First-principles data

Compound & Space group & Case & Functional & Computed bandgap [eV] & experiment \\
\hline
CuPdP & P4/nmm & - & DFT-r2SCAN & 0.00 & - \\
BSe (boron monoselenide) & R-3m & under an applied pressure of 1 GPa & r2SCAN+D3(BJ) & 1.93 & - \\
ordered Mg0.75Hg0.25Te & P-43m & under an applied pressure of 6 GPa & B1WC & 2.25 & - \\
Pt3SiGe & Cmcm & - & DFT (LDA) & 0.00 & - \\
AlN & P42/mnm & +3% uniaxial strain along [110], other dimensions held & DFT-HSE06 & 4.99 & unstrained AlN (hexagonal, P63mc): band gap = 6.28 eV (0 K) \\
alpha-ZnP2 & P43212 & +3% biaxial strain in the (001) plane & HISS & 2.28 & unstrained ZnP2 (P43212): band gap = 2.1 eV (single crystal, indirect gap) \\
Ba2SrS3 & P-3m1 & - & DFT-HSE06 & 3.17 & - \\
CF5NS2 & P-1 & at 3 GPa & DFT (LDA) & 2.95 & - \\
CdGeAsSb & Cc & - & GAM & 0.00 & - \\
Na2MgHgF6 & R3 & +1% uniaxial strain along [1-100] & GW (G₀W₀@PBE) & 6.03 & - \\
WCu2In & P4/mmm & - & DFT (LDA) & 0.00 & - \\
GaNbO4 (gallium niobate) & C2/m & - & r2SCAN+rVV10 & 4.05 & - \\
Na2Hf2O5 & C2/m & +0.75% strain applied along the [100] axis & DD-PBE0 & 6.66 & - \\
MgCN2 (magnesium cyanamide) & R-3m & +2% (11-20) biaxial strain & DFT-r2SCAN & 4.05 & - \\
Cs2Mg2SbBi & P4mm & - & r2SCAN+rVV10 & 1.04 & - \\
MgRh2CuB & P4/mmm & - & DFT-HSE06 & 0.00 & - \\